Task: estimate the SevenNet-0+D3(BJ) (machine-learned potential) result for CuPt-ordered In0.5Ga0.5As (R3m).
Answer: arithmetic mean of the Voigt and Reuss shear moduli 18.57 GPa, aggregate Young's modulus Y (VRH) 50.10 GPa, stiffness matrix element C11 83.38 GPa, stiffness matrix element C12 42.57 GPa, stiffness matrix element C13 38.91 GPa and stiffness matrix element C33 90.44 GPa

Q: What does PBE give for Pb2HfTiO6 (P4mm) (P4mm starting geometry) (remark: without LO-TO splitting)?
A: The highest-frequency Γ mode without LO–TO splitting is 747 cm^-1.

Q: What does GFN1-xTB (tight binding) give for In2Ga3AlP6 (P3m1)?
A: The arithmetic mean of the Voigt and Reuss shear moduli is 33.94 GPa, the aggregate Young's modulus Y (VRH) is 87.88 GPa, the stiffness matrix element C11 is 116.9 GPa, the stiffness matrix element C12 is 49.91 GPa, the stiffness matrix element C13 is 40.24 GPa and the stiffness matrix element C33 is 149.6 GPa.

Q: What does LDA give for boron phosphide (P6_3/mmc)?
A: The cell volume per atom is 15.4 Å3/atom.
In experiments on BP (F-43m), the volume is 11.77 Å³/atom (diffraction).

Task: estimate the PBEsol result for B2 IrAl (remark: without LO-TO splitting).
Answer: highest-frequency Γ mode without LO–TO splitting 298 cm^-1

Q: What does PBE give for Ti2VCu3 (P3m1) (at a pressure of 15 GPa)?
A: The mean density of states in a window of roughly ±0.2 eV centred on E_F is 0.815 states/eV per atom.

Task: estimate the PET-MAD-S 1.6 (machine-learned potential) result for MgAg2GeTe4 (I-4) (-2.4% equibiaxial strain in (001)).
Answer: cell volume per atom 31.5 Å3/atom

Q: What does LDA give for HfMoS2Te2 (P3m1)?
A: The cell volume per atom is 21.9 Å3/atom.